Computed values

Crystal  Symmetry  Theory  Bulk modulus K [GPa]  measured
B3 MgS  -  r²SCAN  60  MgS (Fm-3m): bulk modulus = 78.9 GPa (powder, high-pressure equation of state)
Bi2Sb2Te3  R-3m, No. 166  r2SCAN+rVV10  33  -
CoWTeO6  P21212, No. 18  r2SCAN+U+rVV10  75  -
BaAgInSn2  I4mm, No. 107  r2SCAN+rVV10  52  -